Computed values

With RS-DDH+SOC, we obtain for TiKRbCl6 in #82 (with the lattice vectors of RbKZrCl6) a calculated smallest direct gap of 5.028 eV.
With TPSSh, we obtain for ordered In0.4Al0.6As0.2Sb0.8 in #8 a calculated smallest direct gap of 1.176 eV.
Calculations on O3-ScNaO2 in #166 with evGW@r2SCAN yield a calculated smallest direct gap of 7.974 eV.
Calculations on lead hafnate (PbHfO3) in #38 (with the lattice vectors of PbTiO3) with HSE06 yield a calculated smallest direct gap of 3.768 eV. In the lab, unstrained PbHfO3 (perovskite, Pbam) shows a band gap of 3.4 eV (optical measurement).
Calculations on tungsten difluoride dioxide (WO2F2) in #63 with r2SCANh yield a calculated smallest direct gap of 5.040 eV.
Calculations on C6H4F8N2O6 in P-1 (+0.8% biaxial strain in the (100) plane) with evGW@r2SCAN yield a calculated smallest direct gap of 10.53 eV.
Calculations on In3GaP3As in Amm2 with GW (G0W0 from HSE06) yield a calculated smallest direct gap of 1.165 eV.
With HSE06, we obtain for K3AlF6 in I4/m a calculated smallest direct gap of 8.762 eV.
Calculations on ordered CdS0.25Se0.5Te0.25 in #121 with SCAN0 yield a calculated smallest direct gap of 2.298 eV.
With r2SCAN, we obtain for ZrCdTlKS4 in #23 a calculated smallest direct gap of 2.849 eV.
With PBEsol+D3(BJ), we obtain for K3Ag2AuAs2 in C2/m a calculated smallest direct gap of 0.880 eV.
With PBEsol+D3, we obtain for β-InSe in P63/mmc (+1% biaxial strain in the (0001) plane) a calculated smallest direct gap of 0.162 eV. Experiment gives unstrained InSe (P63/mmc) a band gap of 1.34 eV (single crystal, 17 K, optical absorption edge).
Calculations on zinc nitride (Zn3N2) in #69 (-3.6% strain along [001], no Poisson relaxation) with HSE06 (remark: doubtful) yield a calculated smallest direct gap of 0.854 eV. As measured, Zn3N2 (Ia-3) has a band gap of 0.99 eV (film, optical gaps extrapolated to remove the Moss-Burstein shift).
With HSE06, we obtain for RbSeO2F in P21/m a calculated smallest direct gap of 4.888 eV.
With HSE06@PBE, we obtain for anatase HfO2 in I41/amd a calculated smallest direct gap of 6.572 eV. Measurements on HfO2 (monoclinic, P21/c) find a smallest direct gap of 5.61 eV (powder, 300 K, diffuse reflectance).
With r2SCAN+D3(BJ), we obtain for C18H4Cl4As4S4 in #2 (P = 1 GPa) a calculated smallest direct gap of 1.023 eV.